{"compound": "intermetallic Sc2Zn", "space_group": "I4/mmm", "method": "MACE-MPA-0 (machine-learned potential)", "Voigt–Reuss–Hill shear modulus [GPa]": 29.31, "Young's modulus E in the Hill approximation [GPa]": 73.75, "elastic tensor component C11 [GPa]": 77.18, "elastic tensor component C12 [GPa]": 30.28, "elastic tensor component C13 [GPa]": 44.58, "elastic tensor component C33 [GPa]": 63.70}
{"compound": "4H(b)-tantalum(IV) selenide", "system": "under biaxial strain of -1.2% in the (10-10) plane", "method": "rev-vdW-DF2", "mean atomic volume [Å³ per atom]": 21.3, "measured": "unstrained TaSe2 (P63/mmc): volume = 21.67 Å³/atom (diffraction)"}